DFT results

Calculations on L10 GaTi with r²SCAN yield a bulk modulus of 128 GPa. With r²SCAN, we obtain for GaTi3N2 (gallium titanium nitride) (P6_3/mmc) a bulk modulus of 196 GPa. With r²SCAN, we obtain for intermetallic Zr5Sn3 (P6_3/mcm) a bulk modulus of 111 GPa. Calculations on CoRu3 (P-6m2) with r²SCAN yield a bulk modulus of 291 GPa. With r²SCAN, we obtain for CoZnGa (P4/nmm) a bulk modulus of 136 GPa. Experiment gives ZrCr2 (C15, Fd-3m) a bulk modulus of 162 GPa. With r²SCAN, we obtain for intermetallic ZrCr2 (Cmcm) a bulk modulus of 81 GPa. Calculations on AsIn3P2 (Cc) with r²SCAN+rVV10 yield a bulk modulus of 67 GPa. With r²SCAN, we obtain for intermetallic Ti8Nb2Os (C2/m) a bulk modulus of 135 GPa. With r²SCAN+rVV10, we obtain for A15 NiV3 a bulk modulus of 209 GPa. Calculations on intermetallic Ti4Tc3Pt (Pmmm) with r²SCAN yield a bulk modulus of 217 GPa. Calculations on LiCN (lithium cyanide) (Pnma) with r²SCAN yield a bulk modulus of 8 GPa. Calculations on NbVNi (Amm2) with r²SCAN yield a bulk modulus of 208 GPa. In the lab, CaO5Si2 (titanite A2/a, C2/c) shows a bulk modulus of 178.2 GPa (isothermal, A2/a phase stable above about 0.2 GPa, K' fixed at 4, high-pressure X-ray diffraction). Calculations on triclinic CaO5Si2 with r²SCAN yield a bulk modulus of 136 GPa. With r²SCAN, we obtain for Nb4AlC2 (niobium aluminum carbide) (Cmcm) a bulk modulus of 215 GPa. Calculations on AlZrN2 (aluminum zirconium nitride) (P4/mmm) with r²SCAN yield a bulk modulus of 232 GPa. With r²SCAN, we obtain for hexagonal antiperovskite Ba3SbN (P63/mmc) a bulk modulus of 29 GPa. With r²SCAN, we obtain for Ba2Cl2FH (P4/nmm) a bulk modulus of 40 GPa. Experimentally, MnGe (P213) has a bulk modulus of 106 GPa (cubic B20, powder, neutron diffraction under pressure). Calculations on B20 manganese monogermanide with r²SCAN yield a bulk modulus of 78 GPa. Calculations on BaTe3 (barium tritelluride) (P-42_1m) with r²SCAN+rVV10 yield a bulk modulus of 29 GPa. Calculations on intermetallic Pd5Al3 (Pbam) with r²SCAN yield a bulk modulus of 175 GPa. Calculations on NaO6SbTe (P-31c) with r²SCAN yield a bulk modulus of 67 GPa. Experiment gives ThSe (Fm-3m) a bulk modulus of 125 GPa. With GGA-PBEsol, we obtain for ThSe (Fm-3m) a bulk modulus of 114 GPa. With r²SCAN, we obtain for CuCdP (F-43m) a bulk modulus of 98 GPa. With r²SCAN, we obtain for ordered LiTe0.5S1.5 (P2_1/c) a bulk modulus of 26 GPa.